First-principles data

PBEsol predicts that MnFe6Pt2Ni in P4mm (remark: doubtful) has an enthalpy of formation of -0.03 eV/atom.

PET-OMat-S (machine-learned potential) predicts that intermetallic AuIn₄ in #12 has a B0 of 36 GPa.

PBEsol gives wurtzite indium monophosphide an a of 4.150 angstrom, a c of 6.809 angstrom, a mass per unit volume of 4.768 g/cm³, an average distance from each atom to its closest neighbor of 2.543 angstrom, a smallest first-neighbour distance of phosphorus of 2.543 angstrom and a distance from P to its farthest first-shell neighbor of 2.551 angstrom. Measurements on InP (F-43m) find a density of 4.78 g/cm³ (single crystal, 298 K). Measurements on InP (P63mc) find a = 4.142, c = 6.801 Å (nanostructure, X-ray diffraction).

PBE predicts that TaNbO₅ (tantalum niobium oxide) in #8 (-1.5% biaxial strain in the (001) plane) has a mean atomic volume of 18.2 Å³/atom.

PET-OMat-S (machine-learned potential) gives TiWO₅ (titanium tungsten oxide) in #107 a minimum optical phonon frequency ω_min at the Γ point (imaginary modes negative) of -178.9 cm^-1.

PBE0 predicts that YSc₂InN₄ (yttrium scandium indium nitride) in #119 has a calculated Eg of 2.47 eV.

GFN1-xTB (tight binding) gives Sn5Ge7Si4 in P3m1 (+3% shear strain between [1-100] and [11-20]) a strain energy per atom of 1.319 meV atom⁻¹ and a τ_shear of 0.676 GPa.

WC predicts that Nb2Zr2TiN5 in R-3m (on the lattice of Hf2Zr2TiN5) has a calculated Eg of 0.00 eV.